Simulation summary

With PBEsol, we obtain for 4H-SiC (initial space group P63mc) an average volume per atom of 10.4 Å³/atom. Measurements on SiC (R3m) find a volume of 10.33 Å³/atom (diffraction). With PBEsol, we obtain for In4YSc3N8 (P3m1) an average volume per atom of 15.2 Å³/atom. With vdW-DF-C09, we obtain for TaWS2Se2 (P3m1) (-0.75% biaxial strain parallel to (0001)) (remark: doubtful: the average over energy may be far from the value at the Fermi level itself, and can even change the other way) a D(E) averaged from about 0.2 eV below to about 0.2 eV above EF of 0.438 states/eV per atom. With rigid-ion Morse (force field), we obtain for GeSiO4 (Cmmm) (+1.5% biaxial strain parallel to (001)) (remark: without LO-TO splitting) a highest optical phonon frequency at Γ of 980 1/cm. Calculations on GeScInSe4 (I-4m2) with PBE (remark: doubtful: it includes the strain energy of another functional's geometry) yield an E_form of -0.73 eV atom⁻¹. Calculations on Rb2AuGaCl6 (Fm-3m) with PBE (remark: doubtful: it includes the strain energy of another functional's geometry) yield an E_form of -1.26 eV atom⁻¹. Calculations on SnSi5 (I-4m2) (uniaxial [100] strain of -3.6%, laterally clamped) with PBEsol yield a computed energy gap of 0.00 eV. Calculations on CrVO4-type PVO4 (Cmcm) (-1.2% [100] uniaxial strain) with PBE (remark: not the ground state) yield a computed energy gap of 0.00 eV. With PBEsol, we obtain for a freestanding sheet of Sn2SSe3 (in the W2SSe3 lattice) (remark: doubtful: a control may not isolate what it is meant to, or may not be quite as described) a D(E) averaged from about 0.2 eV below to about 0.2 eV above EF of 0.421 states/eV per atom. With r²SCAN, we obtain for Bi2O2Te (I4/mmm) an average volume per atom of 20.4 Å³/atom. Calculations on LiBiTeO6 (Imma) (+0.5% biaxial strain parallel to (001)) with PBEsol (remark: doubtful: the gap is so narrow that the bands may be inverted) yield a hole conductivity effective mass (directional harmonic mean) of 2.583 m0. Calculations on zincblende SnGe (at 6 GPa) with GFN1-xTB (tight binding) (remark: without LO-TO splitting) yield a highest optical phonon frequency at Γ of 261 1/cm.